First-principles data

Calculations on Li4 N2 Zn1 (R3̄m) with r2SCAN yield a volume of 10 Å³/atom. Calculations on a Mg-on-Ag substitution (MgAg) in Ag1 F6 K1 Si1 (P312) (on 1 of 6 sublattice sites) with r2SCAN+D3(BJ) yield a net spin moment of the cell of 1 μB. With LDA, we obtain for a Se-on-Te substitution (SeTe) (site 1 of 4) in Cu1 Ga5 Te8 (C2) (on 1 of 24 sublattice sites) (remark: doubtful: it includes the strain energy of another functional's geometry) a substitution energy of -0.4 eV. With PBEsol, we obtain for La2 Pd1 Pt1 Y3 (P1̄) a density of 7.429 g/cm³, a mean distance to the nearest neighbour of 2.900 Å, a lattice constant a of 6.528 Å, a lattice constant b of 7.404 Å, a lattice constant c of 8.626 Å and a mean distance from Pt to its 7 nearest neighbours of 2.930 Å. With PBEsol, we obtain for a neutral missing Pd atom (VPd) (next to 1 Al, 7 Au and 5 Pd) in Al1 Au5 Pd6 (Immm) (24-site supercell, all Δμ = 0 relative to the elemental phases) (remark: doubtful: it relaxed to a cell whose proportions differ from the given one's by over 8%) a formation energy of 1.1 eV. Calculations on the (001) surface of Pb2SSe (I41/amd) (9.0 Å film) with PBEsol yield an electron affinity of 3.8 eV. Calculations on a Ge-on-In substitution (GeIn) in In1 Ru2 Ta1 (P4/mmm) (on 1 of 8 sublattice sites) with r2SCAN (remark: doubtful: the moment doesn't fit the electron count, so bands are partly filled on this k-mesh) yield a net spin moment of the cell of 1.381 μB and a largest spin moment on one atom of 0.110 μB. Calculations on a Ge-on-In substitution (GeIn) (site 2 of 6) in As7 Ga2 In6 Sb1 (Cm) (on 1 of 18 sublattice sites) with LDA (remark: doubtful: it includes the strain energy of another functional's geometry) yield a substitution energy of 0.9 eV. Calculations on a sheet of S3 Sb1 Sc1 (P2₁/m) (2 ML) with r2SCAN+D3(BJ) yield a cleavage energy of 0.3 J/m2. Calculations on a neutral W antisite on the Mn site (WMn) in Mn2 W1 (Fd3̄m) (24-atom supercell) with LAK yield a density of states within about 0.4 eV of the Fermi level of 1.130 states/eV per atom. Calculations on MgTa2O6 (P42/mnm) with HISS yield a calculated widest gap near the Fermi level of 5.288 eV and a calculated gap between filled and empty levels of 5.288 eV. Experiment gives it an optical gap of 4.28 eV (at an unstated temperature, from the absorption edge in transmission, on a single crystal). Calculations on Pb1 Se3 Sn3 Te1 (Amm2) with PBEsol yield a density of 6.839 g/cm³, a mean distance to the nearest neighbour of 2.956 Å, a lattice constant a of 4.291 Å, a lattice constant b of 12.14 Å, a lattice constant c of 8.646 Å and a mean distance from Te to its 6 nearest neighbours of 3.115 Å.